compound	symmetry	theory	remark	result	measured
CsCl-type RhIn	Pm-3m	SevenNet-0 (machine-learned potential)	-	volume 17.0 Å³ per atom	volume 16.32 Å³/atom (diffraction)
ScCu3P2	P-3m1	PET-OMat-S (machine-learned potential)	without LO-TO splitting	highest phonon wavenumber at q = 0 (without LO–TO splitting) 302 cm-1	-